Simulation summary

LAK predicts that TaRuSi (Ima2, no. 46) ((001)-plane biaxial strain: +2%, cell clamped out of plane) has a density of states within about 0.4 eV of the Fermi level of 0.647 states/eV per atom.
LAK gives Ti2Ge (Fd-3m, no. 227) a density of states within about 0.4 eV of the Fermi level of 0.771 states/eV per atom.
optB88-vdW predicts that SnGeSi (Cm) (+1.6% biaxial strain in the (100) plane) has a density of states within about 0.4 eV of the Fermi level of 0.124 states/eV per atom, an energy relative to the unstrained cell of 4.333 meV/atom and a mean in-plane stress, positive in tension of 1.587 GPa.
PBEsol gives VNbO4 (P-42_1m, no. 113) (ferromagnetic configuration) a density of states within about 0.4 eV of the Fermi level of 0.380 states/eV per atom, a spin polarisation near the Fermi level of 74.81 % and a largest spin moment on one atom of 1.613 μB.
r²SCAN predicts that TiVO4 (P-42_1m, no. 113) has a density of states within about 0.4 eV of the Fermi level of 0.351 states/eV per atom, a spin polarisation near the Fermi level of 99.74 % and a largest spin moment on one atom of 1.049 μB.
PBEsol gives anti-Th3P4-type La4Sb3 (-2.4% [111] uniaxial strain) a density of states within about 0.4 eV of the Fermi level of 0.935 states/eV per atom.
PBEsol gives SnSi11 (P3m1) (on the lattice of GeSi11) (remark: doubtful) a density of states within about 0.4 eV of the Fermi level of 0.081 states/eV per atom.
PBE predicts that hafnium monosilicide (Cmcm, no. 63) has a density of states within about 0.4 eV of the Fermi level of 0.497 states/eV per atom and an energy relative to the Cmmm structure of 2.26 meV/atom.
PBEsol predicts that ScMn6Sn3Si3 (P-6m2, no. 187) (under biaxial strain of +2.4% in the (0001) plane) has a density of states within about 0.4 eV of the Fermi level of 0.586 states/eV per atom, a spin polarisation near the Fermi level of 3.23 %, a largest spin moment on one atom of 2.081 μB, an energy relative to the unstrained cell of 14.17 meV/atom and a mean in-plane stress, positive in tension of 6.392 GPa.
rev-vdW-DF2 predicts that NbWMo2S8 (Imm2) (remark: doubtful) has a density of states within about 0.4 eV of the Fermi level of 0.230 states/eV per atom.
revTPSS predicts that lanthanum disilicide (P4_132, no. 213) (using the SrSi2 cell parameters) has a density of states within about 0.4 eV of the Fermi level of 0.711 states/eV per atom.
PBE predicts that Ga7CCl12 (R-3, no. 148) (under 8 GPa pressure) has a density of states within about 0.4 eV of the Fermi level of 0.163 states/eV per atom.
PBEsol predicts that Sr4MoFe3O12 (P4/mmm, no. 123) has a density of states within about 0.4 eV of the Fermi level of 0.290 states/eV per atom, a spin polarisation near the Fermi level of -32.45 % and a largest spin moment on one atom of 3.179 μB.
PBE+D3(BJ) predicts that MoReSn2S8 (P3m1, no. 156) has a density of states within about 0.4 eV of the Fermi level of 0.223 states/eV per atom.
PBEsol predicts that Y3ReB7 (Cmcm, no. 63) (under biaxial strain of -0.8% in the (001) plane) (remark: doubtful) has a density of states within about 0.4 eV of the Fermi level of 0.279 states/eV per atom.
vdW-DF2 gives Au4In7Sb (Amm2, no. 38) (+1.5% [010] uniaxial strain) (remark: doubtful) a density of states within about 0.4 eV of the Fermi level of 0.328 states/eV per atom.
PBE predicts that TiV2NbO8 (Cmmm, no. 65) (-1.5% [100] uniaxial strain, lateral dimensions fixed) has a density of states within about 0.4 eV of the Fermi level of 0.450 states/eV per atom, a spin polarisation near the Fermi level of 91.75 %, a largest spin moment on one atom of 1.349 μB, an energy relative to the unstrained cell of 3.908 meV/atom and a uniaxial stress, positive in tension of -7.443 GPa.
PBE predicts that Nb2Pb4C3Ge3 (P3m1, no. 156) has a density of states within about 0.4 eV of the Fermi level of 0.441 states/eV per atom.
PBE+D3(BJ) predicts that MoTiS4 (P-3m1, no. 164) (under biaxial strain of +1.5% in the (0001) plane) (remark: doubtful: the average over energy may be far from the value at the Fermi level itself, and can even change the other way) has a density of states within about 0.4 eV of the Fermi level of 0.220 states/eV per atom.
PBEsol predicts that Hf5Zr2C7 (C2/m) (-1% biaxial strain in the (100) plane) has a density of states within about 0.4 eV of the Fermi level of 0.149 states/eV per atom, an energy relative to the unstrained cell of 4.270 meV/atom and a mean in-plane stress, positive in tension of -5.584 GPa.
PBE gives La2NiTi3O10 (I-4m2, no. 119) a density of states within about 0.4 eV of the Fermi level of 0.155 states/eV per atom.
LDA gives Sb10Se3 (R-3m, no. 166) a density of states within about 0.4 eV of the Fermi level of 0.188 states/eV per atom.
r²SCAN gives HfZrCrN3 (P3m1, no. 156) a density of states within about 0.4 eV of the Fermi level of 0.267 states/eV per atom and a largest spin moment on one atom of 2.330 μB.
PBEsol predicts that Si7C4Ge3 (Imm2) (+3% biaxial strain in the (001) plane) has a density of states within about 0.4 eV of the Fermi level of 0.138 states/eV per atom, an energy relative to the unstrained cell of 16.68 meV/atom and a mean in-plane stress, positive in tension of 6.093 GPa.
PBEsol gives HfTi2SnS8 (C2/m) a density of states within about 0.4 eV of the Fermi level of 0.217 states/eV per atom.
PBE predicts that La2Ni4Zn3Ge3 (P6/mmm) (+2.4% biaxial strain in the (0001) plane, other dimensions held) has a density of states within about 0.4 eV of the Fermi level of 0.575 states/eV per atom.
r²SCAN gives HfW2TiO8 (P2/m, no. 10) (under biaxial strain of -2.4% in the (001) plane) a density of states within about 0.4 eV of the Fermi level of 0.474 states/eV per atom, an energy relative to the unstrained cell of 10.70 meV/atom and a mean in-plane stress, positive in tension of -6.125 GPa.
optB88-vdW gives Ta5VN6 (P-62m, no. 189) a density of states within about 0.4 eV of the Fermi level of 0.161 states/eV per atom.
rSCAN gives Co2Al13Cd (Amm2, no. 38) a density of states within about 0.4 eV of the Fermi level of 0.386 states/eV per atom.
LDA gives Ca2RuO4 (Cmce) (+2% biaxial strain in the (001) plane) a density of states within about 0.4 eV of the Fermi level of 0.467 states/eV per atom, a spin polarisation near the Fermi level of -12.56 % and a largest spin moment on one atom of 0.731 μB. Experimentally, unstrained Ca2RuO4 (S-Pbca (insulating)) has an ordered moment of 1.3 μB (for Ru, neutron powder diffraction).
PBEsol predicts that WBiO4 (I4_1/a, no. 88) has a density of states within about 0.4 eV of the Fermi level of 0.453 states/eV per atom.
PBE gives chromium(II,III) oxide (Fd-3m, no. 227) (under 8 GPa pressure) a density of states within about 0.4 eV of the Fermi level of 0.350 states/eV per atom, a spin polarisation near the Fermi level of -95.73 % and a largest spin moment on one atom of 3.159 μB.